BaMgSn2O6 [R3] | MS1 | volume: 13.4 Å³/atom
BiAsS3 [#160] | r2SCAN+D3(BJ) | volume: 23.1 Å³/atom
thortveitite (scandium disilicate) | r²SCAN | volume: 11.5 Å³/atom [observed: volume 11.47 Å³/atom (diffraction)]
Pd-Mg compound Pd5Mg [#189] | EAM (force field) | volume: 15.6 Å³/atom
InGaB2P4 [P1] | r²SCAN | volume: 16.7 Å³/atom
Pt5PbP (platinum lead phosphide) [#123] | SG4 | volume: 16.1 Å³/atom
Mg-La-Pt-Zn compound Mg3La3Pt2Zn [#189] | r²SCAN | volume: 23.9 Å³/atom
La-Pt-Hg compound La2Pt3Hg3 [#38], biaxially strained by -0.8% in the (001) plane | r²SCAN | volume: 23.0 Å³/atom
Hf-V-Ir compound HfVIr6 [#225] | r²SCAN | volume: 14.6 Å³/atom
BaAgN (barium silver nitride) [#15] | PET-OMat-S (machine-learned potential) | volume: 23.6 Å³/atom
C40 niobium disilicide, biaxially strained by -1.5% in the (10-10) plane | r²SCAN | volume: 14.2 Å³/atom [observed: unstrained NbSi2 (P6222): volume 14.60 Å³/atom (diffraction)]
Ta-Ni-Pt compound Ta6NiPt [#200] | LDA | volume: 16.1 Å³/atom
cesium nickel fluoride [#221] | r²SCAN (remark: not the ground state) | volume: 14.7 Å³/atom [observed: CsNiF3 (P63/mmc): volume 17.60 Å³/atom (diffraction)]
magnesium oxide [#87] | GGA-PBEsol | volume: 14.1 Å³/atom [observed: MgO (Fm-3m): volume 9.34 Å³/atom (diffraction)]
TaMoN [P4/nmm], at 3 GPa | BEEF-vdW | volume: 12.4 Å³/atom [observed: TaMoN (P4/nmm) at ambient pressure: volume 12.34 Å³/atom (diffraction)]
Nd2CuO4 [I4/mmm], at 6 GPa | PET-OMat-S (machine-learned potential) | volume: 13.3 Å³/atom [observed: Nd2CuO4 (I4/mmm) at ambient pressure: volume 13.45 Å³/atom (20 K, diffraction)]